Task: estimate the PBEsol+D3 result for Rb3NaAuICl2 (Pm) (+1.5% shear strain between [100] and [010]).
Answer: strain energy E_s 0.189 meV per atom and shear stress 0.114 GPa

Q: What does BEEF-vdW give for WNi6Sn (P4/mmm)?
A: The D(E) averaged from about 0.2 eV below to about 0.2 eV above E_F is 1.015 states/eV per atom.

Q: What does hybrid DFT (HSE06) give for LiBiOSe (P4/nmm) (biaxial ε_∥ = -0.75%, (001) plane)?
A: The computed direct gap E_g,dir is 2.196 eV.

Q: What does PBEsol+D3 give for CN (Pnnm)?
A: The lowest Γ-point phonon frequency excluding acoustic modes (imaginary reported as negative) is 296.0 1/cm.

Q: What does DFT (r2SCAN) give for CaMg2Hg2 (I4/mmm) (cell parameters taken from CaMg2Au2)?
A: The mean nearest-neighbour distance is 2.841 Å and the average Hg-site bond length (5 nearest neighbors) is 2.735 Å.

Task: estimate the SevenNet-0+D3(BJ) (machine-learned potential) result for Zn2SnGeO6 (R3).
Answer: heat of formation -1.6 eV/atom

Task: estimate the DFT (r2SCAN) result for hexagonal-diamond Ge (P63/mmc) (+2.4% biaxial strain in the (0001) plane).
Answer: lattice parameter a 4.091 Å, lattice parameter c 6.551 Å, crystal density 5.081 g cm⁻³, mean nearest-neighbour distance 2.477 Å, shortest bond length from Ge to its first coordination sphere 2.477 Å and distance from Ge to its farthest first-shell neighbor 2.493 Å
Measurements on Ge (P63/mmc) find a = 3.986, c = 6.577 Å (nanostructure, synchrotron X-ray diffraction). Measurements on unstrained Ge (cubic, Fd-3m) find a density of 5.323 g/cm³ (298 K).

Q: What does PET-OMAD-S+D3(BJ) (machine-learned potential) give for Al4As3Sb (Pmm2)?
A: The Hill shear modulus is 33.68 GPa, the E_Hill is 86.49 GPa, the ν_H is 0.284, the empirical-model Hv is 5.085 GPa, the longitudinal sound speed in the polycrystalline material is 5.285 km/s and the transverse acoustic velocity v_T in polycrystalline form is 2.903 km/s.

Q: What does DFT (r2SCAN) give for Ba3Al2MoO9 (P-3m1)?
A: The V/N is 12 Å^3/atom.

Task: estimate the optB88-vdW result for Al2CS (I-42d).
Answer: CBM effective mass 0.33 m₀

Task: estimate the DFT (LDA) result for Cd5HgTe6 (P3m1).
Answer: heat of formation -0.3 eV/atom

Task: estimate the SevenNet-l3i5 (machine-learned potential) result for Cu3AuInSn (P3m1).
Answer: V/N 17 Å^3/atom

Task: estimate the DFT-PBEsol result for La2Pd2PNO2 (P4mm).
Answer: D(E) averaged from about 0.2 eV below to about 0.2 eV above E_F 0.291 states/eV per atom

Q: What does DFT-PBEsol give for VAg2 (Cmcm) (remark: not the ground state)?
A: The lowest Γ-point phonon frequency excluding acoustic modes (imaginary reported as negative) is 88.35 1/cm.

Q: What does DFT (r2SCAN) give for BeCdSeTe (Pmm2) (+1% biaxial strain in the (100) plane) (remark: without LO-TO splitting)?
A: The highest-frequency Γ mode without LO–TO splitting is 453 1/cm.

Q: What does HISS give for NbTiCN (P2/m)?
A: The computed band gap is 0.0 eV.